DFT results

[r²SCAN] ordered Si₀.₅Ge₀.₂₅Sn₀.₂₅ [P3m1], (11-20) face, slab thickness 4.1 Å, H-passivated: theoretical band gap = 3.09 eV
[HSE06@PBE] AlInO3 [R3c]: theoretical band gap = 4.32 eV
[PBEsol] C₅Hf₂NbTi₂ [Imm2]: theoretical band gap = 0.00 eV
[PBEsol] rhombohedral AlBiO₃: theoretical band gap = 2.45 eV
[LDA] Al2GaP2As [P3m1], (11-20) surface, 7.9 Å film: theoretical band gap = 1.21 eV
[PBE+D3(BJ)] Bi₃Br₄S₄Sb [Pm]: theoretical band gap = 1.74 eV
[r²SCAN] CuO₃Os [R-3c]: theoretical band gap = 0.00 eV
[PBEsol] C₂NbTi [P4/mmm]: theoretical band gap = 0.00 eV
[HSE06] MgO₃Pb [R3c], (11-20) face, 10.8 Å thick layer: theoretical band gap = 2.04 eV
[r2SCAN+SOC] NNb, slab model of the (11-20) surface, approximately 8 Å thick, with Hf on the outermost Nb sites: theoretical band gap = 0.00 eV
[HSE06@PBE] 4H-SnS2 [P63mc], sheet, 1 layer: theoretical band gap = 2.39 eV [observed: bulk SnS2 (4-layer polytype, P63mc): band gap 2.22 eV (optical absorption)]
[PBE+D2] 1T-Se₂Ti [P-3m1], 2D slab, 1L: theoretical band gap = 0.00 eV [observed: Se2Ti (normal phase, 2 trilayers, P-3m1): band gap 0.05 eV (few layers, film, 2 layers, 300 K, ARPES lineshape fitting)]
[AM05] FeNi2 [I4/mmm], (110) surface, 8.9 Å film: theoretical band gap = 0.00 eV
[PBE0@PBE] Al₂BN₃ [Cm]: theoretical band gap = 6.36 eV
[PBEsol] AlMo [Cmmm], (100) face, 9.9 Å thick layer: theoretical band gap = 0.00 eV
[PBE0@PBE] SnPS3 [R-3]: theoretical band gap = 2.73 eV
[HSE03] GeSb2Se4 [R3m] (remark: doubtful: the step to a band edge, which was taken from another method's bands, may not hold here): theoretical band gap = 0.30 eV
[PBE] monoclinic AlGaO₃: theoretical band gap = 3.30 eV [observed: AlGaO3 (alloy, R-3c): band gap 6.45 eV (film, XPS energy-loss onset)]
[PBE+D3(BJ)] SeZn, slab model of the (10-10) surface, approximately 10 Å thick, with Te on the outermost Se sites: theoretical band gap = 1.09 eV
[HSE06@PBE] 6H-SZn [P6₃mc], (10-10) face, 4.4 Å thick layer: theoretical band gap = 1.74 eV [observed: bulk SZn (6H, P63mc): band gap 3.84 eV]
[HSE06@PBE] wurtzite CSi, (10-10) face, slab thickness 13.4 Å, H-passivated: theoretical band gap = 3.60 eV [observed: bulk CSi (2H, P63mc): band gap 3.2 eV]
[PBEsol] ordered Cd₀.₂Zn₀.₈S [R3m], (11-20) face, 5.8 Å thick layer: theoretical band gap = 2.23 eV [observed: Cd0.2Zn0.8S (alloy, F-43m): band gap 3.25 eV (film, 190 nm, optical absorption)]
[PBEsol] ordered ZnS₀.₂₅Se₀.₂₅Te₀.₅ [Cm]: theoretical band gap = 0.37 eV
[PBE] C₆NbTa₅ [C2/m]: theoretical band gap = 0.00 eV